DFT results

Calculations on RbMnBr2Cl2 [R-3] with GGA-PBE yield an atomic volume of 34.1 Å3/atom.
With r²SCAN, we obtain for monoclinic Ba3Er2O6 [C2/m, #12] an atomic volume of 18.4 Å3/atom.
With r2SCAN+rVV10, we obtain for monoclinic Na2H2S3O10F2 [P2/c, #13] an atomic volume of 12.6 Å3/atom.
Calculations on α-PbO2-type germanium dioxide [Pbcn, #60] with HSE yield an atomic volume of 9.1 Å3/atom. When GeO2 (P42/mnm) is measured, the volume is 9.21 Å³/atom (diffraction).
Calculations on tetragonal ErMo2O7 [I4/mmm, #139] with r²SCAN yield an atomic volume of 12.1 Å3/atom.
Calculations on tetragonal TaNF [P4/nmm, #129] with r²SCAN yield an atomic volume of 12.6 Å3/atom.
Calculations on hexagonal AlPO4·6H2O [P6_3mc, #186] with r2SCAN+rVV10 yield an atomic volume of 9.3 Å3/atom.
Calculations on rhombohedral lead sesquioxide (Pb2O3) [R-3c, #167] with r²SCAN yield an atomic volume of 17.9 Å3/atom. Experimentally, Pb2O3 (P21/c) has a volume of 15.28 Å³/atom (diffraction).
With r²SCAN, we obtain for HfNbRh4B4 [P1] an atomic volume of 11.6 Å3/atom.
Calculations on cubic MgCu2 [Fd-3m, #227] with r²SCAN yield an atomic volume of 14.0 Å3/atom. In experiments on it, the volume is 14.42 Å³/atom (diffraction).
Calculations on KCr3V2S8 [C2/m] with r²SCAN yield an atomic volume of 18.6 Å3/atom.
Calculations on monoclinic sodium hexafluoronickelate(III) (Na3NiF6) [P2_1/m, #11] with r2SCAN+U yield an atomic volume of 12.0 Å3/atom. When Na3NiF6 (P21/c) is measured, the volume is 12.11 Å³/atom (diffraction).
With r²SCAN, we obtain for hexagonal potassium iodide (KI) [P6_3/mmc, #194] an atomic volume of 55.6 Å3/atom. When KI (Fm-3m) is measured, the volume is 44.09 Å³/atom (diffraction).
Calculations on orthorhombic K2Ru3BeP4 [C222, #21] with r2SCAN+rVV10 yield an atomic volume of 19.4 Å3/atom.
With r²SCAN, we obtain for Mg2TcO4 [Imm2] an atomic volume of 10.9 Å3/atom.
With r²SCAN, we obtain for monoclinic Mg2Mn3CrO8 [C2/m, #12] an atomic volume of 10.6 Å3/atom.